DFT results

| compound | space group | system | lab value | theory | remark | result |
|---|---|---|---|---|---|---|
| SiSSe | P1 | P substituting for Se (site 1 of 4), 25% P | - | HSE06@PBE | doubtful | calculated largest Eg near the Fermi energy 1.306 eV |
| MnP-type VS | - | (001)-oriented surface, 8.6 Å film | - | DFT (PBEsol) | - | calculated band gap 0.00 eV |
| orthorhombic Cu2InGaO4 | Pmma | neutral vacant In site, 32-atom cell | - | DFT (PBEsol) | - | calculated largest Eg near the Fermi energy 0.272 eV; calculated energy gap between occupied and unoccupied states 0.000 eV |
| orthorhombic Zn5SeTe4 | Imm2 | (100)-oriented surface, 8.5 Å film | - | GLLB-SC | - | calculated Eg (direct) 3.097 eV |
| hexagonal HfTaN2 | P-6m2 | (11-20)-oriented surface, 9.0 Å film | - | DFT-LDA | - | surface energy 2.96 J/m^2 |
| orthorhombic ZnSiO3 | Imm2 | N on the O site (site 4 of 4), 5.56% N | - | DFT (PBEsol) | - | total magnetization of the cell 1 μB; highest spin moment of any atom 0.452 μB |
| Al3In2GaSe6 | - | isolated sheet | - | r2SCAN meta-GGA | - | mean nearest-neighbour (NN) spacing 2.466 Å; vertical height h between the lowest and highest atoms 5.209 Å; lattice parameter a 3.833 Å; b 20.00 Å; mean In–neighbor distance (4 nearest neighbors) 2.672 Å; mean Al–neighbor distance (4 nearest neighbors) 2.477 Å |
| rhombohedral Bi2Se3 | - | - | band gap 0.27 eV (tetradymite, 298 K) | PBEsol+D3(BJ) | doubtful: the gap is so narrow that the bands may be crossed or inverted | calculated band gap 0.09 eV |
| D019 Ni3Sn | - | (0001)-oriented surface, 4.3 Å film | - | PET-MAD-S 1.6 (machine-learned potential) | - | surface energy 1.57 J/m^2 |
| tetragonal K4PtNiH4 | P4/mmm | (110)-oriented surface, 5.7 Å film | - | DFT (PBEsol) | - | surface energy 0.23 J/m^2 |
| monoclinic MgCd3S2Se2 | Cm | - | - | PET-OMat-S (machine-learned potential) | - | polycrystalline shear modulus in the Voigt-Reuss-Hill approximation 16.39 GPa; modulus of elasticity (Hill average) 44.20 GPa |
| tetragonal ScInN2 | P4/mmm | (110)-oriented surface, 4.6 Å film | - | HSE06 hybrid DFT | - | calculated band gap 0.64 eV |
| tetragonal NaGaS2 | I-42d | Cd on the Na site, 1 in 8 | - | DFT (PBEsol) | - | lattice parameter a 6.334 Å; c-axis length 9.132 Å; mean dopant–neighbour distance over the 4 closest atoms 2.669 Å; relative change in volume per atom 0.321 % |
| wurtzite AlN | - | (11-20)-oriented surface, 9.4 Å film | bulk AlN (2H, P63mc): band gap 6.2 eV (300 K) | LAK | - | calculated Eg (direct) 3.529 eV |
| rhombohedral Hf3Si3N8 | R3 | C on the N site (next to 3 Si), 1 in 16 | - | HSE06@PBE | - | calculated energy gap between occupied and unoccupied states 2.098 eV; total magnetization of the cell 1 μB; highest spin moment of any atom 0.224 μB |
| 3R-NbSe2 | - | isolated sheet, 1 layer | NbSe2 (P63/mmc): work function 5.9 eV | rev-vdW-DF2 | - | work function φ 5.71 eV |